DFT results

[PBE] marcasite-type FeP2 (Pnnm): volume = 12.8 A^3/atom
[PBEsol] GaMgO4Sc (R3m), +0.5% uniaxial deformation along [0001]: mean transverse normal strain = -0.146 %
[PBEsol+D3(BJ)] K2SeBr6 (Fm-3m), +1% uniaxial strain along [110] (remark: doubtful): harmonic average of the effective mass of holes over crystal directions = 0.845 m_0
[LDA] SnPd4Te5Se5 (P3m1), -2.25% uniaxial strain along [1-100]: N(E) within ~0.4 eV of E_F = 0.494 states/eV per atom
[PBE] Ge4Ni2PdPt (Pm), biaxially strained by +2.4% in the (001) plane, cell otherwise fixed: computed VBM–CBM gap = 0.00 eV
[MACE-MPA-0 (machine-learned potential)] ZrTiNb2N4 (C2/m), +1% uniaxial strain along [100]: volume = 11.0 A^3/atom
[PBEsol] ordered NbAs0.25P0.75 (C2), under biaxial strain of +2.25% in the (010) plane: volume = 16.3 A^3/atom
[PBEsol] CoRu (P3m1), +0.8% uniaxial deformation along [0001]: mean transverse normal strain = -0.178 %
[r2SCAN] B2CS (R3m): harmonic average of the effective mass of holes over crystal directions = 0.388 m_0
[r2SCAN] LiMg2 (P-3m1), +1.5% uniaxial strain along [11-20]: N(E) within ~0.2 eV of E_F = 0.399 states/eV per atom
[PBEsol] bismuth scandate (Pm-3m): volume = 13.0 A^3/atom [measured: BiScO3 (C2): volume = 13.73 Å³/atom (diffraction)]
[GFN1-xTB (tight binding)] AlGaIn3N5 (R3m): stiffness matrix element C44 = 32.85 GPa, ν (Hill average) = 0.316, Vickers hardness H_V from an empirical formula = 5.295 GPa, v_L (polycrystal) = 4.872 km s⁻¹, shear sound speed (polycrystalline) = 2.526 km s⁻¹, Debye temperature derived from elastic moduli = 338.0 K
[PBEsol] Sb3ScSe2Te4, isolated sheet (remark: doubtful): ionization potential = 4.90 eV
[rVV10] Sr2PbSnO6 (Fm-3m), on the lattice of Sr2TiSnO6 (remark: doubtful): harmonic average of the effective mass of holes over crystal directions = 0.527 m_0
[PBE] O6ReW (P4/mmm), 7.5 GPa: volume = 13.5 A^3/atom
[LDA] CuBiCl4 (C2/m): lowest q = 0 optical phonon frequency ν_opt (minus sign if imaginary) = -75.17 cm-1